DFT results

Crystal, Space group, System, experiment, Method, Remark, Result
ZnCd₅Te₆, P3m1, -, -, LDA, -, lattice constant a 4.480 Å; lattice constant c 22.17 Å
WGeSi, Cm, -, -, r2SCAN, -, lattice constant a 8.628 Å; lattice constant b 3.267 Å; lattice constant c 12.66 Å
In3GaAl2N6, P3m1, -, -, PBE, -, lattice constant a 3.362 Å; lattice constant c 16.52 Å
ZrNCl, R3̄m, -, "a = 3.605, c = 27.672 Å (single crystal, single-crystal X-ray diffraction)", r2SCAN+D3(BJ), -, lattice constant a 3.604 Å; lattice constant c 27.56 Å; density 4.521 g/cm³; mean distance to the nearest neighbour 2.336 Å; mean spacing of the layers 9.185 Å
InAlSc₄N₆, C2/m, -, -, PBE, -, lattice constant a 16.31 Å; lattice constant b 3.185 Å; lattice constant c 5.521 Å; β of the conventional cell 109.5 °
ZnZrP, P31m, "arsenic on the phosphorus site (AsP) (next to 3 Zn and 6 Zr), 1-in-9 replacement", -, PBE, -, lattice constant a 6.751 Å; lattice constant c 3.728 Å; mean distance from the doped site to its 9 nearest neighbours 2.760 Å; change in volume per atom 1.130 %
CaSrAsBr, P4/mmm, -, -, PBEsol, -, lattice constant a 4.330 Å; lattice constant c 6.068 Å; density 4.124 g/cm³; mean distance to the nearest neighbour 3.034 Å; mean distance from As to its 6 nearest neighbours 3.052 Å
SnSSe, P1, "aluminum on the tin site (AlSn) (next to 5 S and 1 Se), 1-in-8 replacement", -, PBE+D3(BJ), -, lattice constant a 3.739 Å; lattice constant b 6.496 Å; lattice constant c 11.87 Å; mean distance from the doped site to its 6 nearest neighbours 2.501 Å; change in volume per atom -4.444 %
Ge, -, "substitutional silicon dopant (SiGe), 1-in-32 replacement", -, r2SCAN, -, lattice constant a 5.665 Å; mean distance from the doped site to its 4 nearest neighbours 2.412 Å; change in volume per atom -0.485 %
TiNbCN, R3m, -, -, PBEsol, -, lattice constant a 3.061 Å; lattice constant c 15.10 Å; density 6.783 g/cm³; mean distance to the nearest neighbour 2.146 Å; shortest distance between two atoms 2.118 Å
Fe₄Mn₃, R3̄m, -, -, PBEsol, -, lattice constant a 3.934 Å; lattice constant c 16.80 Å; density 8.592 g/cm³; mean distance to the nearest neighbour 2.388 Å; shortest distance between two atoms 2.357 Å
In₄NSb₃, P4̄m2, "cadmium on the indium site (CdIn) (next to 2 N), 6.25% Cd doping", -, PBEsol, -, lattice constant a 4.308 Å; lattice constant c 12.31 Å; mean distance from the doped site to its 2 nearest neighbours 2.436 Å; change in volume per atom -0.361 %
rhombohedral Sb, R3̄m, -, "a = 4.301, c = 11.222 Å (4 K, diffraction)", PBEsol, -, lattice constant a 4.327 Å; lattice constant c 11.05 Å
In₂MgS₄, I4₁/amd, "selenium on the sulfur site (SeS), 1-in-16 replacement", -, PBEsol, -, lattice constant a 7.634 Å; lattice constant c 10.78 Å; mean distance from the doped site to its 4 nearest neighbours 2.666 Å; change in volume per atom 0.921 %
ordered Cd₀.₇₅Mg₀.₂₅S₀.₅Se₀.₅, Cmm2, -, -, r2SCAN, -, lattice constant a 8.418 Å; lattice constant b 8.438 Å; lattice constant c 5.955 Å
cubic ZrBaO₃, -, "scandium on the zirconium site (ScZr), 1-in-8 replacement", -, PBE, -, lattice constant a 4.230 Å; mean distance from the doped site to its 6 nearest neighbours 2.134 Å; change in volume per atom -0.040 %
ordered Cd₀.₅Hg₀.₅S, P3m1, -, -, PBE, -, lattice constant a 4.220 Å; lattice constant c 6.870 Å; density 5.912 g/cm³; mean distance to the nearest neighbour 2.575 Å; shortest distance between two atoms 2.568 Å
CrNa₂O₄, Cmcm, -, "a = 5.862, b = 9.251, c = 7.145 Å (diffraction, on the paper's own axes)", r2SCAN, doubtful, lattice constant a 5.840 Å; lattice constant b 9.151 Å; lattice constant c 7.085 Å
MgNSe₃, R3̄, "oxygen on the nitrogen site (ON), 12.5% O doping", -, PBE+D3(BJ), -, lattice constant a 5.940 Å; lattice constant c 19.51 Å; mean distance from the doped site to its 3 nearest neighbours 2.013 Å; change in volume per atom 0.742 %
Sn2SiGeO8, Cmmm, -, -, PBEsol, -, lattice constant a 6.362 Å; lattice constant b 6.491 Å; lattice constant c 6.021 Å; density 6.226 g/cm³; mean distance to the nearest neighbour 1.865 Å; mean distance from Sn to its 6 nearest neighbours 2.045 Å
PdRuSi₂, Pmn2₁, "zinc on the ruthenium site (ZnRu), 12.5% Zn doping", -, PBE, -, lattice constant a 3.161 Å; lattice constant b 5.658 Å; lattice constant c 6.427 Å; mean distance from the doped site to its 6 nearest neighbours 2.589 Å; change in volume per atom 0.934 %
HgBaGeSe₄, Ama2, "boron on the germanium site (BGe), 1-in-4 replacement", -, PBE, -, lattice constant a 11.38 Å; lattice constant b 11.23 Å; lattice constant c 6.771 Å; mean distance from the doped site to its 4 nearest neighbours 2.076 Å; change in volume per atom -1.958 %
Ti₂PbSrO₆, I4mm, "hafnium on the titanium site (HfTi), 1-in-6 replacement", -, PBE, -, lattice constant a 5.599 Å; lattice constant c 8.304 Å; mean distance from the doped site to its 5 nearest neighbours 2.040 Å; change in volume per atom 1.258 %
LaB3C3, R3m, -, -, PBEsol, -, lattice constant a 6.136 Å; lattice constant c 6.314 Å; density 5.017 g/cm³; mean distance to the nearest neighbour 1.681 Å; mean distance from La to its 6 nearest neighbours 2.638 Å
Zr₃GeO₈, I4̄2m, "indium on the zirconium site (InZr) (8-fold site), 1-in-6 replacement", -, PBEsol, -, lattice constant a 5.027 Å; lattice constant c 10.48 Å; mean distance from the doped site to its 8 nearest neighbours 2.264 Å; change in volume per atom 1.426 %
Al₂ScYN₄, P2/m, -, -, LDA, -, lattice constant a 5.286 Å; lattice constant b 3.095 Å; lattice constant c 5.361 Å
rock-salt CsF, Fm3̄m, "barium on the cesium site (BaCs), 1-in-16 replacement", -, r2SCAN, -, lattice constant a 6.042 Å; mean distance from the doped site to its 6 nearest neighbours 2.625 Å; change in volume per atom 1.400 %
CuAu-ordered Al₀.₅In₀.₅As, -, "+2.4% biaxial strain in the (001) plane, indexed on the ordered cell", -, PBEsol, -, lattice constant a 4.258 Å; lattice constant c 5.715 Å
Pb3CdTe4, R-3m, -, -, PBEsol, -, lattice constant a 4.480 Å; lattice constant c 43.73 Å
ordered W₀.₅Mo₀.₅Te₂, Pm, -, -, PBE+D3(BJ), -, lattice constant a 6.288 Å; lattice constant b 3.488 Å; lattice constant c 13.42 Å; density 8.915 g/cm³; mean distance to the nearest neighbour 2.740 Å; β of the conventional cell 90.17 °
NbRu2Al, Fm-3m, "Ta substituting for Nb, 1 in 8", -, r2SCAN, -, lattice constant a 6.155 Å; mean distance from the doped site to its 8 nearest neighbours 2.663 Å; change in volume per atom -0.019 %
Ge5Si3, P3m1, -, -, r2SCAN, -, lattice constant a 3.933 Å; lattice constant c 12.91 Å